Simulation summary

Calculations on Au2SrKSi2 in P-6m2 with r²SCAN yield an atomic volume of 25.8 A^3/atom. With r2SCAN+U, we obtain for MnCuKO4 in P21/m (remark: the magnetic order is undecided) a total magnetic moment per atom of 0.14 μB/atom. Calculations on FeMg4O5 in R-3m with r2SCAN+U (remark: the magnetic order is undecided) yield a total magnetic moment per atom of 0.40 μB/atom. With r²SCAN, we obtain for SrNaAs in P63/mmc a total magnetic moment per atom of 0.00 μB/atom. Calculations on FeCr2TiO6 in R3 with r²SCAN yield a crystal density of 5.08 g/cc, a formation energy with respect to competing phases of 45 meV/atom and a cohesion energy of 5.79 eV/atom. With r2SCAN+rVV10, we obtain for Cu3LiBr3Cl in R3m a crystal density of 4.52 g/cc and a cohesion energy of 3.20 eV/atom. With derived from a Pourbaix diagram (r2SCAN, with tabulated energies of ions and oxides), we obtain for Cu3CdMn4O12 in Im-3 a largest thermodynamic driving force for aqueous decomposition at pH 14 over the 0.6 to 1.5 V potential window, normalized per Mn atom of 0.71 eV. With r²SCAN, we obtain for Zr2ThO6 in Pmmn a crystal density of 7.57 g/cc and a cohesion energy of 7.61 eV/atom. Calculations on FeBa2F6 in I4/mmm with r²SCAN yield a maximum on-site magnetic moment of 3.32 μ_B, a saturation magnetic polarisation J_s of 0.00 T and a FM stabilisation energy against the most favourable competing order of -51 meV per magnetic atom. In the lab, it shows an ordered moment of 3.46 μB (for Fe, 4.2 K). With r2SCAN+rVV10, we obtain for NbTeIBr2 in P2/c a crystal density of 5.25 g/cc, a formation energy with respect to competing phases of -3 meV/atom and a cohesion energy of 3.53 eV/atom. With PBE, we obtain for Y2Cr2C3 in C2/m a formation enthalpy of -0.33 eV/atom. Calculations on CaLi2SiO4 in I-42m with TASK yield a computed VBM–CBM gap of 7.97 eV. With r²SCAN, we obtain for Mn2O4H in Pmc21 a total magnetic moment per atom of 0.00 μB/atom. Calculations on Mn3N4 in Fd-3m with r²SCAN yield an atomic volume of 9.8 A^3/atom. Calculations on Mn3PbO6 in R3 with r²SCAN yield a crystal density of 6.84 g/cc, a formation energy with respect to competing phases of 102 meV/atom and a cohesion energy of 4.77 eV/atom. Calculations on BeF2 in I-42d with HSE06 yield a computed E_g (direct) of 10.42 eV, a crystal density of 1.93 g/cc and a formation energy with respect to competing phases of -2002 meV/atom. Measurements on BeF2 (amorphous) find a density of 1.986 g/cm³ (298 K). Calculations on Tc2SrBaO6 in P4/mmm with r²SCAN yield a crystal density of 6.72 g/cc and a cohesion energy of 5.76 eV/atom. With RPBE against the same mixture, we obtain for Mn5Si3-type Zr5Si3 in P63/mcm (compare: mixture) a RPBE reaction energy for formation from the competing phases of 21 meV/atom. Calculations on SnGa2BaS6 in P1 with HSEsol yield a computed VBM–CBM gap of 3.31 eV. Calculations on In2HgK2O5 in P-1 with r²SCAN yield a rigidity modulus of 30 GPa and an E-modulus of 78 GPa. With r2SCAN+U+rVV10, we obtain for FeCl3 in P63/mcm a crystal density of 2.79 g/cc and a formation energy with respect to competing phases of 61 meV/atom. When FeCl3 (molysite, R-3) is measured, the density is 2.9 g/cm³ (measured specific gravity). With HSE06, we obtain for ScKCs2F6 in Fm-3m a total magnetic moment per atom of 0.00 μB/atom. Calculations on Na3CO2I3 in R-3c with PBE yield a total magnetic moment per atom of 0.00 μB/atom. Calculations on Sn2RhLa in Cmcm with r²SCAN yield a compression modulus of 87 GPa. With PBEsol, we obtain for VLaSrO4 in I4mm a computed VBM–CBM gap of 0.00 eV. Calculations on antifluorite Rb2S with r²SCAN yield a formation enthalpy of -1.21 eV/atom. When it is measured, the formation enthalpy is -83.2 kcal/mol, or -1.2 eV/atom (298 K). With r2SCAN+rVV10, we obtain for K3I5 in P4/mmm a crystal density of 3.26 g/cc and a cohesion energy of 2.48 eV/atom. Calculations on CdCsPO4 in P-3 with r²SCAN yield a computed VBM–CBM gap of 3.89 eV. Calculations on TaAgI6 in C2221 with HSE06 yield a computed VBM–CBM gap of 1.46 eV. With r²SCAN, we obtain for La4Tc3O12 in R-3 a maximum on-site magnetic moment of 1.55 μ_B, a saturation magnetic polarisation J_s of 0.00 T and a FM stabilisation energy against the most favourable competing order of -147 meV per magnetic atom. Calculations on CdHgTe2 in Pmn21 with r2SCAN+rVV10 yield a crystal density of 7.06 g/cc and a cohesion energy of 2.08 eV/atom. Calculations on PrSbTe in P4/nmm with r2SCAN+rVV10 yield a crystal density of 7.12 g/cc, a formation energy with respect to competing phases of 11 meV/atom and an electronic density of states at the Fermi level N(E_F) of 0.17 per eV per atom.